DFT results

| compound | space group | case | functional | remark | result | experiment |
|---|---|---|---|---|---|---|
| In3 N7 Sc4 | No. 139 | - | r²SCAN | - | mean electron mass 0.34 electron masses | - |
| Mo3Ir4Co | Cmm2 | - | r²SCAN+rVV10 | - | density of states within about 0.2 eV of the Fermi level 0.969 states/eV per atom | - |
| Pt3Fe3Cu2 | Cmmm | - | PET-OMat-S (machine-learned potential) | without LO-TO splitting | top optical phonon 232 cm⁻¹ | - |
| S8 W3 Zr1 | No. 187 | - | rev-vdW-DF2 | - | energy of formation -1.0 eV per atom | - |
| Sn7S6Se | R-3 | - | PET-MAD-S 1.6 (machine-learned potential) | - | volume 25 Å³ per atom | - |
| cinnabar (HgS) | P3221 | +4.5% shear strain between [1-100] and [11-20] | MS0 | - | theoretical smallest direct gap 2.073 eV | unstrained HgS (hexagonal, P3121): band gap 2.0 eV (300 K) |
| B3N2P | Fmm2 | - | GFN1-xTB (tight binding) | - | volume 12 Å³ per atom | - |
| Bi-IV | Cmce | +4.5% uniaxial strain along [001] | HSE | - | volume 32 Å³ per atom | unstrained Bi (R-3m): volume 35.38 Å³/atom (diffraction) |
| Pb2SnZnS4 | P4/mmm | - | HSE | - | theoretical smallest direct gap 0.543 eV; median energy of the optical transitions 3.278 eV | - |
| Fe2 Ni9 Pb1 | No. 123 | - | GGA-PBEsol | - | volume 11 Å³ per atom | - |
| As1 Cu1 Pd1 Sb1 Sr1 | No. 129 | - | MS-B86bl | - | energy of formation -0.7 eV per atom | - |
| Al2 Co3 | No. 166 | - | MACE-MPA-0 (machine-learned potential) | - | volume 13 Å³ per atom | - |
| C6H6N2O4S | Cc | +0.75% shear strain between [001] and [010] | revM06 | - | theoretical band gap 5.7 eV | - |
| Cl6 I1 P1 | No. 113 | pressurized to 8 GPa | PBEsol+D3(BJ) | - | theoretical band gap 2.4 eV | - |
| C1 La2 Mg2 Sb2 | No. 139 | - | MACE-MPA-0 (machine-learned potential) | - | shear modulus (Hill average) 37.96 GPa; Young's modulus (Hill average) 94.55 GPa; elastic constant C11 111.3 GPa; elastic constant C12 59.72 GPa; elastic constant C13 26.69 GPa; elastic constant C33 111.9 GPa | - |
| Cu4As6N12O | I-43m | at 6 GPa | GGA-PBEsol | - | net moment 0.1 μB per atom | - |
| La1 Pb2 Pt1 Si1 | No. 107 | - | PET-OMat-S (machine-learned potential) | - | lowest optical phonon at the zone centre (negative if imaginary) 43.32 cm⁻¹ | - |
| Al1 Ta5 | No. 12 | pressurized to 6 GPa | MACE-MPA-0 (machine-learned potential) | - | volume 17 Å³ per atom | - |
| CaSn2O5 | C2/c | - | vdW-DF-cx | doubtful: it includes the strain energy of another functional's geometry | energy of formation -2.1 eV per atom | - |
| Hf3Ta2VN6 | P3m1 | - | r²SCAN | doubtful | volume 11 Å³ per atom | - |
| Cd1 Pb2 Sn1 Te4 | No. 74 | Imma ordering, 62% unlike pairs | LDA | doubtful: it includes the strain energy of another functional's geometry | energy relative to the Cmmm order -15.12 meV/atom | - |
| As2 Ba1 Cu4 | No. 166 | - | r²SCAN | - | volume 18 Å³ per atom | volume 18.09 Å³/atom (diffraction) |
| As1 Au1 O6 Sr2 | No. 12 | +1.5% (010) biaxial strain | mBJ | - | mean electron mass 2.75 electron masses | - |
| C1 Co2 Mg1 Ru1 | No. 123 | +1.5% (001) biaxial strain | SevenNet-0 (machine-learned potential) | - | volume 12 Å³ per atom | - |
| As1 Ga1 Na1 | No. 12 | - | r²SCAN | - | energy of formation -0.5 eV per atom | - |
| C6H8O4 | No. 1 | +3.6% (010) biaxial strain | SCAN+rVV10 | doubtful | hole mass (harmonic mean over directions) 4.596 m_e | - |
| Ga1 O6 Y3 | No. 146 | - | GGA-PBEsol | - | volume 13 Å³ per atom | - |
| As1 Ca1 O3 | No. 148 | - | GGA-PBEsol | - | energy of formation -2.0 eV per atom | - |
| Al4 Co2 Fe1 | No. 139 | - | vdW-DF | - | net moment 0.0 μB per atom | - |
| Co2Pt3Ni2 | I4mm | +1.2% uniaxial strain along [110] | SOGGA | - | theoretical band gap 0.0 eV | - |
| In3GaAs3P | P4/mmm | - | mTASK | - | density of states within about 0.2 eV of the Fermi level 0.468 states/eV per atom | - |
| cubic Laves phase Au2Pb | - | -1.5% biaxial strain parallel to (001), zero out-of-plane strain | GGA-PBEsol | without LO-TO splitting | top optical phonon 200 cm⁻¹ | - |